Sm$_2$Ti$_2$O$_5$S$_2$ (I4/mmm) by optB86b-vdW => E$_{form}$ -3.07 eV atom⁻¹
Fe2Ge3 (P-4c2) by DFT (LDA) => cell length a 5.418 Å, c lattice constant 8.777 Å [observed: a = 5.585, c = 8.94 Å]
B2 zirconium cobalt by revPBE => E$_{form}$ -0.30 eV atom⁻¹ [observed: formation enthalpy = -71.6 kJ/mol, or -0.371 eV/atom (298 K, direct synthesis calorimetry)]
3C-SiC (F-43m) by DFT (LDA) => G (polycrystalline average) 193 GPa, E$_{iso}$ 453 GPa, polycrystalline Poisson's ratio ν 0.171, C$_{11}$ 403 GPa, C$_{12}$ 143 GPa, C$_{13}$ 143 GPa [observed: shear modulus = 168.3 GPa (β, cubic), Young's modulus = 400 GPa (β, ceramic), Poisson's ratio = 0.16 (beta, ceramic, sintered, about 93% dense), C11 = 390 GPa (cubic), C12 = 146 GPa (β (zincblende))]
bixbyite In2O3 (Ia-3) by DFT-r2SCAN => E$_{iso}$ 171 GPa, polycrystalline Poisson's ratio ν 0.330, C$_{11}$ 252 GPa, C$_{12}$ 125 GPa, C$_{13}$ 125 GPa, C$_{33}$ 252 GPa [observed: In2O3 (phase not stated): Young's modulus = 160.03 GPa (film, 298 K, crystallised by plasma bombardment at -800 V bias, on glass, 30 nm indentation depth, nanoindentation)]
K$_2$EuGeSe$_5$ (P2$_1$/c) by DFT-PBE (remark: it relaxed far from the starting structure) => E$_{form}$ -1.04 eV atom⁻¹
antifluorite Na2S (Fm-3m) by rev-vdW-DF2 => atomic volume 23.1 A^3/atom [observed: volume = 23.39 Å³/atom (diffraction)]
K$_4$Si$_{23}$ clathrate by MS2 => E$_{form}$ 0.01 eV atom⁻¹
cubic cesium lead chloride (Pm$\bar{3}$m) by r2SCAN+rVV10 => C$_{33}$ 63.1 GPa, C$_{44}$ 5.4 GPa, C$_{66}$ 5.4 GPa [observed: C44 = 5.04 GPa (by ultrasound)]
CsYCdSe3 (Cmcm) by vdW-DF-cx => cell length a 4.224 Å, lattice constant b 15.772 Å, c lattice constant 11.004 Å [observed: a = 4.239, b = 15.819, c = 11.064 Å (153 K, diffraction, on the paper's own axes)]
YbFe$_2$O$_4$ (R$\bar{3}$m) by RPBE => E$_{form}$ -1.72 eV atom⁻¹
antimony(V) oxide (Sb$_2$O$_5$) (C2/c) by DFT-r2SCAN => cohesion energy 4.17 eV atom⁻¹ [observed: cohesive energy = 4.2 eV per atom]